Simulation summary

compound & observed & method & V/N [Å³ per atom] \\
\hline
face-centered cubic Ta & Ta (P-421m): volume 18.41 Å³/atom (diffraction) & r2SCAN & 19 \\